Formula & Space group & System & Theory & Remark & Result & lab value \\
\hline
Al$_{4}$B$_{3}$As$_{7}$ & No. 44 & - & DFT (r2SCAN) & - & volume 18.7 Å³/atom & - \\
rutile VO$_{2}$ & No. 136 & [110] axis strained uniaxially by +3% & DFT (r2SCAN) & - & volume 10.0 Å³/atom & unstrained VO2 (P42/mnm): volume 9.77 Å³/atom (diffraction) \\
AlCr & No. 227 & - & WC & - & highest spin magnetic moment among all atomic sites 1.358 μB & - \\
NbCu$_{3}$Se$_{4}$ & No. 121 & - & DFT (LDA) & doubtful: the gap is so narrow that the bands may be inverted & m$_{e}$* 0.43 m₀ & - \\
elpasolite ScNaCs$_{2}$Cl$_{6}$ & - & -2% equibiaxial strain in (001) & mBEEF & - & volume 29.2 Å³/atom & - \\
Ti3Ru2Fe & P4/mmm & at 12 GPa & WC & - & electronic DOS in a window of about ±0.2 eV centered on the Fermi energy 0.320 states/eV per atom & - \\
Sn$_{2}$AgAuNi & No. 156 & - & PET-OMat-S (machine-learned potential) & without LO-TO splitting & highest optical phonon frequency at Γ 174 cm-1 & - \\
Ga$_{6}$Hg$_{2}$CdHf$_{3}$ & No. 12 & - & DFT (r2SCAN) & - & electronic DOS in a window of about ±0.4 eV centered on the Fermi energy 0.307 states/eV per atom & - \\